DFT results

| Crystal | Space group | Case | Functional | Result | measured |
|---|---|---|---|---|---|
| L10 FePt | P4/mmm | +3% shear strain between [110] and [001] | revTPSS | near-Fermi-level density of states (DOS, window half-width ≈ 0.2 eV) 0.620 states/eV per atom; average v$_{F}$ 5.289 10⁵ m/s; spin polarization near the Fermi level -39.05 %; maximum site-projected spin moment 2.921 Bohr magnetons; ΔE vs. the undeformed cell 4.974 meV atom⁻¹; stress in shear 3.917 GPa | FePt (P4/mmm): ordered moment = 2.8 μB (for Fe, by neutron diffraction, on a bulk sample) |
| CsSn$_{2}$Br$_{5}$ | I4/mcm | - | r2SCAN | m$_{h}$* (harmonic average over directions) 1.835 m0 | - |
| Rb$_{2}$PdH$_{6}$ | Fm$\bar{3}$m | - | MGGAC | m$_{e}$* 0.72 m0 | - |
| CdAl$_{4}$SbAs$_{3}$Se | Pm | - | mBEEF | m$_{h}$* (harmonic average over directions) 0.327 m0 | - |